First-principles data

A (001) slab of Pd2Ni (#139) (5.4 Å film) was studied in r2SCAN, where its magnetic moment equals 0.59 μB/atom.

Within PBEsol, Ni5PdAgBi (#38) is found to have a magnetic moment of 0.14 μB/atom.

Ni12In2AlGa (I4/mmm) was studied in BEEF-vdW, where its magnetic moment equals 0.17 μB/atom.

Within PBEsol, Ni2MnFe (#123) is found to have a magnetic moment of 1.32 μB/atom.

Within HSE06, a (001) slab of IrNiO4 (#13) (7.5 Å film) is found to have a magnetic moment of 0.17 μB/atom.

Within PBEsol, a (001) slab of Cr6Rh5Pt (#71) (5.6 Å film) (remark: doubtful: the cells may be in different spin or electronic states, so their differences needn't come from the stated change) is found to have a magnetic moment of 0.53 μB/atom.

Within HSE06, the (10-10) surface of GdNiAl (P-62m) (5.9 Å film) is found to have a magnetic moment of 2.45 μB/atom.

Within HISS, CeSb (#225) is found to have a magnetic moment of 0.50 μB/atom. As measured, it has a saturation moment per atom of 1 μB (field-aligned paramagnetic phase above the 1/3 plateau, single crystal, SQUID magnetometry).

A (100) slab of Sr2CuFeO3S (#129) (3.8 Å film) was studied in PBEsol+SOC (remark: doubtful: a reported test of magnetic order or of stability may not show what is said of it), where its magnetic moment equals 0.60 μB/atom.

The (10-10) surface of RbNiBr3 (P63/mmc) (6.3 Å film) was studied in PBEsol+SOC (remark: not the ground state), where its magnetic moment equals 0.40 μB/atom.

Within PBEsol, a (100) slab of Co2B (#140) (7.4 Å film) is found to have a magnetic moment of 0.68 μB/atom.

The (100) surface of TlNiO3 (Pnma) (5.3 Å film) was studied in r2SCAN, where its magnetic moment equals 0.20 μB/atom.

A (001) slab of Ir6CoGa5 (#71) (6.4 Å film) was studied in LDA, where its magnetic moment equals 0.06 μB/atom.

A (010) slab of V2HfMoO8 (#35) (10.0 Å film) was studied in HSE06, where its magnetic moment equals 0.28 μB/atom.

A (10-10) slab of GdPt2In (#194) (7.9 Å film) was studied in r2SCAN, where its magnetic moment equals 1.82 μB/atom.

A (10-10) slab of MgVN2 (#166) (5.0 Å film) was studied in PBEsol, where its magnetic moment equals 0.14 μB/atom.